Simulation summary

* Ca(OH)2 in P-3m1: optB88-vdW (remark: without LO-TO splitting) top zone-centre optical mode 3637 1/cm [experiment: highest zone-centre phonon 3645 cm⁻¹ (brucite type, powder, infrared spectroscopy)]
* full-Heusler SnHfNi2 in Fm-3m: PBE0 characteristic Debye temperature Θ 309 K [experiment: Debye temperature 280 K (calorimetric, low-temperature specific heat)]
* platinum manganese in P4/mmm: BLYP cell volume per atom 15.4 Å3/atom [experiment: volume 14.66 Å³/atom (diffraction)]
* Ba4B11O20F in Cmc21: LDA theoretical band-gap energy 5.03 eV
* Zn2Ca in Imma: r²SCAN E_coh 2.00 eV per atom
* Sn3Ce in Pm-3m: LDA net magnetization 0.00 Bohr magnetons per atom
* cubic hafnium(IV) nitride: AM05 bulk modulus B_0 260 GPa [experiment: bulk modulus 227 GPa (powder, compression measurements)]
* Hg3AsS4Br in P63mc: HSE06 unit-cell parameter a 7.486 angstrom, unit-cell parameter c 10.030 angstrom [experiment: a = 7.437, c = 9.347 Å (single crystal, 293 K, single-crystal X-ray diffraction)]
* Ca5(PO4)3F in P63/m: rev-vdW-DF2 cell volume per atom 12.5 Å3/atom [experiment: volume 12.52 Å³/atom (diffraction)]
* beta-AuTi3 in Pm-3n: revPBE net magnetization 0.00 Bohr magnetons per atom
* tetragonal potassium azide: r²SCAN E_coh 4.00 eV per atom
* Ag2Gd in I4/mmm: LAK unit-cell parameter a 3.831 angstrom, unit-cell parameter c 9.672 angstrom [experiment: a = 3.743, c = 9.352 Å (diffraction)]
* Hg3AsS4Cl in P63mc: BLYP (remark: it relaxed far from the starting structure) theoretical band-gap energy 1.85 eV [experiment: optical gap 2.41 eV (taken as an indirect gap, at room temperature, from a Tauc plot of absorption, on a single crystal)]
* cubic Laves phase Fe2Lu: RPBE unit-cell parameter a 7.241 angstrom [experiment: a = 7.218 Å (MgCu2 type)]
* rock-salt YbSe in Fm-3m: r²SCAN+D4 unit-cell parameter a 5.799 angstrom [experiment: a = 5.93 Å]
* B1 yttrium antimonide: vdW-DF3-opt2 enthalpy of formation -1.23 eV per atom [experiment: formation enthalpy -53 kcal/mol, or -1.15 eV/atom (NaCl type)]
* 1T-nickel ditelluride in P-3m1: vdW-DF3-opt2 Ni spin moment 0.00 μ_B
* δ-yttrium dihydride in Fm-3m: PBEsol cell volume per atom 11.4 Å3/atom [experiment: volume 12.02 Å³/atom (diffraction)]
* thorium oxyselenide in P4/nmm: optB88-vdW enthalpy of formation -3.13 eV per atom
* trigonal Se in P3221: HSE06+D3 theoretical minimum direct energy gap 1.70 eV [experiment: smallest direct gap 1.95 eV (at an unstated temperature)]
* rock-salt gadolinium arsenide: vdW-DF2 theoretical band-gap energy 0.12 eV
* Ni2TaAl in Fm-3m: r²SCAN0 cell volume per atom 12.9 Å3/atom
* perovskite KMgF3 in Pm-3m: optB88-vdW cell volume per atom 12.8 Å3/atom [experiment: volume 12.70 Å³/atom (diffraction)]
* full-Heusler SnNbNi2: HSE06, corrected for spin-orbit coupling enthalpy of formation -0.28 eV per atom
* Ta2K3AsS11 in Cc: HSE06+D3 cell volume per atom 23.1 Å3/atom [experiment: volume 24.22 Å³/atom (100 K, diffraction)]
* rock-salt thulium monotelluride in Fm-3m, 4f states included as valence states: PBEsol (remark: the same as its TO mode, since it is a metal in this method) longitudinal optical phonon frequency at the Γ point 133 1/cm [experiment: zone-centre LO phonon 146 cm⁻¹ (IR reflectivity)]
* rubidium carbonate in P21/c: revPBE+D3 unit-cell parameter a 5.969 angstrom, b lattice parameter 10.272 angstrom, unit-cell parameter c 7.388 angstrom, unit-cell angle β 97.76 degrees
* marcasite-type ruthenium diantimonide in Pnnm, structure relaxed at the r²SCAN level: G₀W₀@r²SCAN theoretical minimum direct energy gap 0.91 eV [experiment: smallest direct gap 0.79 eV (orthorhombic marcasite-type, single crystal, along c, infrared reflectivity)]
* lime (calcia): revPBE shear modulus of a randomly oriented polycrystal 69.5 GPa, effective isotropic Young modulus Y 168 GPa, isotropic Poisson's ratio 0.212, C11 181 GPa, C12 55.3 GPa, C13 55.3 GPa [experiment: shear modulus 81.4 GPa (rock salt, 298 K, Hill average of single-crystal constants, ultrasonic pulse), Young's modulus 200 GPa (ceramic), Poisson's ratio 0.218 (rock salt, 298 K, Hill average of single-crystal constants, pulse ultrasonics), C11 224 GPa (cubic), C12 62 GPa]
* CsCl-type GaRu: PBE0 cell volume per atom 13.4 Å3/atom [experiment: volume 13.64 Å³/atom (diffraction)]
* boron carbide in Cm: optB86b-vdW theoretical band-gap energy 2.89 eV [experiment: B4C (icosahedral, R-3m): band gap 2.0 eV]
* Lu7CsS11 in Cmce: SCAN unit-cell parameter a 15.222 angstrom, b lattice parameter 13.306 angstrom, unit-cell parameter c 18.718 angstrom [experiment: a = 15.228, b = 13.357, c = 18.777 Å (293 K, diffraction, on the paper's own axes)]